AgCuZnPbSe₄ [I4̄, No. 82] by r2SCAN -> average volume per atom 25.5 A^3/atom
LaHf₂In₃ [P4/mmm, No. 123] by WC -> DOS within ~0.2 eV of E_F 0.818 states/eV per atom
Ba2Ga3Si [P6/mmm], -2% biaxial strain in the (11-20) plane by PBEsol (remark: without LO-TO splitting) -> top zone-centre optical mode 334 1/cm
BaCu₂GeS₃Se [P1, No. 1], +2% biaxial strain parallel to (100), zero out-of-plane strain by r²SCAN+D3(BJ) -> strain energy E_s 6.395 meV per atom, mean in-plane stress (negative in compression) 2.165 GPa
Hf₃TiCN₃ [I4mm, No. 107] by TPSS -> DOS within ~0.2 eV of E_F 0.296 states/eV per atom
Ba3HfZr2O9 [P-3m1] by HSE06 -> computed band-gap energy 4.85 eV
TiNb2Ga [P4/mmm] by r²SCAN+SOC -> computed band-gap energy 0.00 eV
NaSr2LaSe4 [P2/m] by MS0 -> E_f -2.04 eV per atom
CsKYInCl₆ [R3, No. 146] by r2SCAN -> computed band-gap energy 3.78 eV
ZnMoO₄ [P2₁/c, No. 14], -0.5% isotropic strain within the (001) plane by HSE06 -> computed band-gap energy 5.79 eV [measured: unstrained ZnMoO4 (P2/c): band gap = 3.17 eV (powder, diffuse reflectance)]
RbNaSb₂S₄ [C2, No. 5] by SG4 -> lowest optical-branch frequency at the BZ center (negative for an imaginary mode) 38.98 1/cm
Ge₃S₂Se₄ [P3m1, No. 156] by rVV10 -> lowest optical-branch frequency at the BZ center (negative for an imaginary mode) 20.04 1/cm